First-principles data

DFT (r2SCAN) run on cubic perovskite PbSnO₃ finished: volume = 13.6 Å³/atom; vs experiment: PbSnO3 (Fd-3m): volume = 15.39 Å³/atom (diffraction)
hybrid DFT (HSE06) run on tetragonal LaY₃Ag₂ in #123, ε = +3.6% along [110], all other strain components zero finished: density of states within about 0.2 eV of the Fermi level = 0.945 states/eV per atom, energy relative to the unstrained cell = 8.798 meV/atom, uniaxial stress, positive in tension = 2.708 GPa
DFT (PBEsol) run on tetragonal YRuPO in #129, (001)-plane biaxial strain: -1% finished: volume = 15.0 Å³/atom
DFT (r2SCAN) run on rhombohedral NiCo₄Ge₂ in #166 finished: density of states within about 0.2 eV of the Fermi level = 0.515 states/eV per atom, spin polarisation near the Fermi level = 1.41 %, largest spin moment on one atom = 1.283 μB
PET-OMAD-S (machine-learned potential) run on orthorhombic Cd₂SnSiAs₄ in #42 finished: energy relative to the I-4 order = 33.20 meV/atom
DFT (r2SCAN) run on GaCoF6 in R-3 finished: net magnetic moment = 0.50 μB/atom
DFT (PBEsol) run on tetragonal CrPt₆As in #123 finished: density of states within about 0.2 eV of the Fermi level = 1.132 states/eV per atom, spin polarisation near the Fermi level = 39.52 %, largest spin moment on one atom = 2.887 μB, orbital moment of the most magnetic element = 0.160 μB
rVV10 run on Ag2CoI4 in P-42m, spins parallel finished: largest spin moment on one atom = 2.283 μB
DFT (PBEsol) run on hexagonal Pd₂Pb in #194, (0001)-plane biaxial strain: +2% finished: volume = 17.9 Å³/atom
MS-B86bl run on hexagonal Sb₂O₃ in #186, pressure: 12 GPa finished: calculated smallest direct gap = 0.707 eV; vs experiment: Sb2O3 (orthorhombic, Pccn) at ambient pressure: optical gap = 3.3 eV
hybrid DFT (HSE06) run on tetragonal Mn₂GeSe₄ in #121, uniaxial strain ∥ [001]: -1.6% finished: mean electron effective mass = 0.61 m_e
WC run on monoclinic CrTe₂ in #12, up-up-down spin configuration finished: density of states within about 0.4 eV of the Fermi level = 0.570 states/eV per atom, spin polarisation near the Fermi level = 15.44 %, largest spin moment on one atom = 2.631 μB